## BaTaO3 (Pm-3m)
DFT (r2SCAN) results
net moment: 0.00 μB per atom

## ZrGa2Al (P4/mmm), interstitial H
DFT (r2SCAN) results
binding energy of one added H atom: -0.72 eV
volume that one added H atom takes up: 8.3 Å³
change of the cell's net moment with one H atom added: 0.00 μB

## wurtzite-derived Zn$_2$PN$_3$
DFT (r2SCAN) results
energy of formation: -0.55 eV per atom

## ZnCs2H4 (P-3m1, no. 164)
hybrid DFT (HSE06) results
calculated band gap: 4.22 eV

## Pt$_2$CaGe$_2$ (P4/nmm, no. 129), (101) face
r2SCAN+rVV10 results
surface energy: 1.16 J/m²

## Cu–0.072% Ta with a grain size of 120 nm and Σ5(100) twist grain boundaries
DFT (PBE) results
activation energy of the metal in the covered boundary: 1.18 eV
segregation energy: -0.638 eV

## Si-face 3C-SiC(111) with mixed Cl/H/NH$_2$ termination (1/3 ML each) under +3% strain
LDA results
grafting energy: -0.449 eV per site
ionisation potential: 5.54 eV
electron affinity: 4.41 eV

## Au$_3$Y$_2$BaGe$_3$ (P$\bar{3}$m1, no. 164), (0001) face
DFT (PBE) results
work function: 1.64 eV

## rutile-type ZnF$_2$
a hybrid's calculation of manganese's light (HSE06 ΔSCF on r2SCAN+U's structure, scaled to measurement) results
energy of Mn²⁺'s emission: 2.18 eV

## Sn$_3$CuOs$_2$Nb$_3$ (Imm2, no. 44), (101) face
DFT (r2SCAN) results
remark: may be polar
surface energy: 1.82 J/m²

## AgRb$_2$SbCl$_6$ (R$\bar{3}$, no. 148)
hybrid DFT (HSE06) results
calculated band gap: 2.43 eV

## TiZnF$_6$ (R$\bar{3}$, no. 148)
r2SCAN+rVV10 results
density: 3.88 g/cm³
energy above competing phases: -50 meV/atom
cohesive energy: 4.80 eV/atom